Within SevenNet-l3i5 (machine-learned potential), NbO6Pb2Sn (P4/mmm) is found to have a V/N of 14.0 Å³ per atom.
Within GGA-PBE, cristobalite-type BO4P (I-4) (-1% isotropic strain within the (001) plane) is found to have a V/N of 10.9 Å³ per atom. As measured, unstrained BO4P (I-4) has a volume of 10.38 Å³/atom (diffraction).
Within PBE+U, CoK2O4Si (Pc) is found to have a V/N of 15.4 Å³ per atom.
Within EAM (force field), Fe2NiPt (Pmmm) (+2.4% [010] uniaxial strain) is found to have a V/N of 11.9 Å³ per atom.
Fe2GaP (P21) (+3% isotropic strain within the (001) plane) was studied in GGA-PBEsol, where its V/N equals 11.8 Å³ per atom.
sigma-phase AlTa2 (P = 5 GPa) was studied in PET-OMAD-S (machine-learned potential), where its V/N equals 16.2 Å³ per atom.
HfAl (Imma) was studied in MACE-MPA-0 (machine-learned potential), where its V/N equals 18.9 Å³ per atom.
Within PET-MAD-S 1.6 (machine-learned potential), willemite-II N4Si3 (I-43d) is found to have a V/N of 9.6 Å³ per atom. When N4Si3 (P63/m) is measured, the volume is 10.39 Å³/atom (200 K, diffraction).
Within PET-OMat-S (machine-learned potential), MnAl (Pm-3m) is found to have a V/N of 12.7 Å³ per atom.
Within GGA-PBEsol, AgKTe (P4/nmm) (+0.5% [100] uniaxial strain) is found to have a V/N of 29.3 Å³ per atom.
Sr2MnO3Cl (P4/nmm) (no spin) was studied in GGA-PBEsol, where its V/N equals 14.7 Å³ per atom. In experiments on Sr2MnO3Cl (P4/nmm), the volume is 15.54 Å³/atom (diffraction).
Co2CuRu (Cm) (+3% isotropic strain within the (100) plane) was studied in GGA-PBE, where its V/N equals 12.5 Å³ per atom.
Within r²SCAN, ordered In0.25Ga0.25Al0.5P (Pm) is found to have a V/N of 21.6 Å³ per atom.
FePd (Pm-3m) (P = 1.5 GPa) was studied in AM05 (remark: not the ground state), where its V/N equals 13.3 Å³ per atom.
YAl2Si2 (P-3m1) (at 6 GPa) was studied in GGA-PBE, where its V/N equals 18.8 Å³ per atom. In the lab, YAl2Si2 (P-3m1) at ambient pressure shows a volume of 20.06 Å³/atom (diffraction).
cubic CsPbBr3 (Pm-3m) was studied in CHGNet 0.3.0 (machine-learned potential), where its V/N equals 43.8 Å³ per atom. Experiment gives it a volume of 40.45 Å³/atom (diffraction).
Within SCAN, zinc-blende InSb (F-43m) is found to have a V/N of 34.8 Å³ per atom. Measurements on it find a volume of 33.98 Å³/atom (diffraction).
MgSnN2 (P3m1) (-1% biaxial strain in the (0001) plane) was studied in GGA-PBE, where its V/N equals 14.2 Å³ per atom.
Within PBE+D3, ordered In0.5Ga0.25Al0.25P (Cm) is found to have a V/N of 23.4 Å³ per atom.
Within r²SCAN, rock-salt SnTe (Fm-3m) (at 1 GPa) is found to have a V/N of 31.4 Å³ per atom. As measured, SnTe (Fm-3m) at ambient pressure has a volume of 31.55 Å³/atom (diffraction).
Zr7C3N4 (C2/m) was studied in MACE-MPA-0 (machine-learned potential), where its V/N equals 12.5 Å³ per atom.
δ′-NNb (P63/mmc) (-2% isotropic strain within the (10-10) plane) was studied in GGA-PBEsol, where its V/N equals 10.1 Å³ per atom. Experimentally, unstrained NNb (P63/mmc) has a volume of 10.55 Å³/atom (diffraction).
Within PET-OMat-S (machine-learned potential), Bi2CoGeO6 (R3) (-0.75% isotropic strain within the (0001) plane) is found to have a V/N of 12.5 Å³ per atom.
C5Si4Ta (Imm2) was studied in PET-MAD-S 1.6 (machine-learned potential), where its V/N equals 11.1 Å³ per atom.
Within PET-OMat-S (machine-learned potential), PdNiSi (P-62m) (+2% biaxial strain in the (11-20) plane) is found to have a V/N of 13.0 Å³ per atom.
Within PET-OMat-S (machine-learned potential), Co7Cu3 (Amm2) (+2% [010] uniaxial strain) is found to have a V/N of 11.2 Å³ per atom.
ordered W0.5Mo0.5Te2 (P-6m2) was studied in PBEsol+D3(BJ), where its V/N equals 22.8 Å³ per atom.
Ge2GaSbTe5 (Cm) was studied in rev-vdW-DF2, where its V/N equals 30.0 Å³ per atom.
CrO4V (Cmmm) was studied in MACE-MPA-0 (machine-learned potential), where its V/N equals 10.2 Å³ per atom. Experimentally, CrO4V (Cmcm) has a volume of 11.38 Å³/atom (diffraction).
ordered W0.5Mo0.5S0.5Se1.5 (P3m1) was studied in rev-vdW-DF2, where its V/N equals 19.8 Å³ per atom.
Ho3Ni2P6 (I4/mmm) was studied in GGA-PBE, where its V/N equals 18.3 Å³ per atom.
CsCl-type RhIn (Pm-3m) was studied in GGA-PBE, where its V/N equals 17.1 Å³ per atom. Experimentally, RhIn (Pm-3m) has a volume of 16.32 Å³/atom (diffraction).